Calculated properties

| crystal | symmetry | functional | remark | result | measured |
|---|---|---|---|---|---|
| tetragonal dinickel boride | I4/mcm | MS-PBEl | - | volume 8.5 Å³/atom | volume 8.82 Å³/atom (diffraction) |
| cubic SrPbFeNbO₆ | F4̄3m | PET-OMat-S (machine-learned potential) | not the ground state | modulus of rigidity (Hill average) 78.45 GPa; Hill-averaged Young's modulus 207.4 GPa; maximum zone-centre vibrational frequency of the computational cell 871.6 cm⁻¹; VRH Poisson's ratio 0.322; polycrystalline longitudinal sound velocity 6.492 km s⁻¹; polycrystalline transverse sound velocity 3.329 km s⁻¹ | - |